Calculated properties

formula & space group & case & theory & remark & result & experiment \\
\hline
γ-calcium orthosilicate & Pnma & (010) biaxial strain, ε = -1.2% & GGA-PBEsol & - & strain energy 2.266 meV atom⁻¹; average in-plane stress (σxx + σyy)/2 (tensile > 0) -1.982 GPa & - \\
rutile GeO2 & P42/mnm & +1.5% uniaxial strain along [110] & PET-OMat-S (machine-learned potential) & - & strain energy 2.303 meV atom⁻¹; uniaxial stress σ (positive in tension) 4.923 GPa & - \\
BiSb (bismuth antimonide) & R3m & - & GGA-PBE & - & average volume per atom 34.3 Å^3/atom & - \\
CsPbBr₂I & P4/mmm & (100) biaxial strain, ε = +0.8% & PET-OMat-S (machine-learned potential) & - & strain energy 0.767 meV atom⁻¹; average in-plane stress (σxx + σyy)/2 (tensile > 0) 0.326 GPa & - \\
ordered CuIn₀.₅Ga₀.₅O₂ & P6̄m2 & [0001] axis strained uniaxially by -0.75% & r²SCAN+D4 & - & average volume per atom 12.1 Å^3/atom & - \\
vanadium cobalt nickel silicide VCoNiSi₃ & R3m & - & r²SCAN & - & density of states within about 0.4 eV of the Fermi energy 0.497 states/eV per atom & - \\
NaCl-type indium monoarsenide & - & - & PET-MAD-S 1.6 (machine-learned potential) & without LO-TO splitting & highest-frequency Γ mode without LO–TO splitting 105 cm⁻¹ & InAs (zinc blende, F-43m): highest zone-centre phonon = 217.3 cm⁻¹ (300 K, Raman) \\
Ag-Cu-In compound AgCuIn & I4mm & [001] axis strained uniaxially by -0.5% & MACE-MPA-0 (machine-learned potential) & - & average volume per atom 17.4 Å^3/atom & - \\
Zn2SSe & P3m1 & - & AM05 & - & directional harmonic mean hole mass ⟨1/mh*⟩⁻¹ 0.367 m0 & - \\
Sn2FeNbO6 & P4/mmm & - & MACE-MPA-0 (machine-learned potential) & without LO-TO splitting & highest-frequency Γ mode without LO–TO splitting 624 cm⁻¹ & - \\
BN (boron nitride) & P6̄m2 & (0001) biaxial strain, ε = -3% & rev-vdW-DF2 & - & strain perpendicular to the (0001) plane -0.216 % & - \\
L11 CuPt & R3̄m & - & DFT-LDA & - & density of states within about 0.2 eV of the Fermi energy 0.431 states/eV per atom; mean Fermi speed 7.322 10⁵ m/s & - \\
SrCaScReO₆ & F4̄3m & - & vdW-DF2 & - & magnetic moment 0.08 Bohr magnetons per atom & - \\
ordered RbO₃I₀.₅Br₀.₅ & R3m & - & PET-OMat-S+D3(BJ) (machine-learned potential) & - & average volume per atom 18.6 Å^3/atom & - \\
HfGeTi₂O₈ & P2 & - & GGA-PBEsol & - & average nearest-neighbor distance at the 6-coordinate Ge site 1.913 angstrom & - \\
ordered PbZr₀.₅Ti₀.₅O₃ & Pmm2 & initial symmetry Pmm2 & r²SCAN & without LO-TO splitting & highest-frequency Γ mode without LO–TO splitting 729 cm⁻¹ & - \\
NbSiGeC & R3m & - & PW91 & - & electronic DOS g(EF) 0.589 states/eV per atom; mean Fermi speed 4.458 10⁵ m/s & - \\
silver copper nitride AgCu₂N & P4/mmm & - & GGA-PBEsol & - & average volume per atom 15.1 Å^3/atom & - \\
YGaN2 & P-4m2 & - & MACE-MPA-0+D3(BJ) (machine-learned potential) & - & K0 117 GPa & - \\
Mn₃PdN antiperovskite & - & (111)-layered antiferromagnetic order & r²SCAN & - & magnetic moment 0.00 Bohr magnetons per atom & - \\
SiO₂ (silicon(IV) oxide) & Fddd & [001] axis strained uniaxially by +3.6% & HSE06@PBE & - & theoretical band gap Eg 7.43 eV & unstrained SiO2 (phase not stated): band gap = 9.0 eV (300 K) \\
hafnium tantalum carbide HfTaC₂ & R3̄m & - & GGA-PBEsol & - & average volume per atom 11.5 Å^3/atom & - \\
HfSTe & P3̄m1 & - & PBE+D3(BJ) & - & average volume per atom 25.1 Å^3/atom & - \\
Li₅NCl₂ & R3̄m & 3 GPa & GGA-PBEsol & - & average volume per atom 12.5 Å^3/atom & - \\
ordered Mg₀.₂₅Cd₀.₂₅Zn₀.₅Te & Cm & - & HSE06@PBE & - & theoretical minimum vertical band gap 2.047 eV & - \\
ordered Sn₀.₂₅Si₀.₇₅ & P4̄m2 & +2% biaxial (110) strain at constant perpendicular cell length & GGA-PBE & - & minimum optical phonon frequency ω_min at the Γ point (imaginary modes negative) 104.6 cm⁻¹ & - \\
Au-Pd-Sn compound Au₂PdSn & Fm3̄m & - & r²SCAN & - & average volume per atom 18.0 Å^3/atom & - \\
magnesium zinc oxide MgZn₂O₃ & Imm2 & [010] axis strained uniaxially by -1% & GGA-PBE & - & a-axis lattice constant 3.273 angstrom; b lattice parameter 9.701 angstrom; lattice parameter c 4.637 angstrom; ρ 4.581 g/cc; mean distance to the closest neighbouring atom 1.988 angstrom; shortest Mg–neighbor distance in the first coordination shell 1.979 angstrom & - \\
ZrWSe₂S₂ & P3m1 & - & PBE+D3(BJ) & - & average volume per atom 20.6 Å^3/atom & - \\
Hf₂TiGeO₈ & Cm & (001) biaxial strain, ε = +0.5% & GGA-PBEsol & - & strain energy 0.560 meV atom⁻¹; average in-plane stress (σxx + σyy)/2 (tensile > 0) 1.534 GPa & - \\
Ta-V-W compound Ta₂VW₃ & Cmmm & - & GGA-PBEsol & - & a-axis lattice constant 3.162 angstrom; b lattice parameter 4.520 angstrom; lattice parameter c 13.27 angstrom; ρ 16.89 g/cc; mean distance to the closest neighbouring atom 2.678 angstrom & - \\
titanium molybdenum nitride TiMoN₂ & Cc & (100) biaxial strain, ε = -1.5% & optB88-vdW & - & theoretical band gap Eg 0.00 eV & - \\